Computed values

NbWSe4 (Cmmm, No. 65) by PBEsol -> calculated band gap 0.00 eV
W3MoS2Se6 (P3m1, No. 156), (0001)-plane biaxial strain: +1.6% by LDA (VWN) -> calculated band gap 0.25 eV
Ge2TiO6 (P-3m1, No. 164), at the lattice parameters of Hf2TiO6 by PBEsol -> calculated band gap 0.39 eV
fluorite cerium(IV) oxide, (111)-plane biaxial strain: +1.5%, cell clamped out of plane by PBEsol+SOC -> calculated band gap 1.82 eV; vs experiment: unstrained CeO2 (fluorite, Fm-3m): band gap 3.23 eV (diffuse reflectance)
wurtzite indium(III) phosphide (P63mc, No. 186), (11-20)-plane biaxial strain: -3% by PBE+D3 -> calculated band gap 0.83 eV; vs experiment: InP (P63mc): band gap 1.42 eV (nanostructure, 300 K, photoluminescence)
HfZr2GeO8 (Pmm2) by AM05 -> calculated band gap 0.99 eV
Cu2WS2Se2 (P2, No. 3), under uniaxial strain of +4.5% in the [010] direction, other dimensions fixed by B3LYP -> calculated band gap 2.22 eV
HfSSe (P3m1, No. 156), [1-100] axis strained uniaxially by +0.75% by HSE06@PBE -> calculated band gap 1.34 eV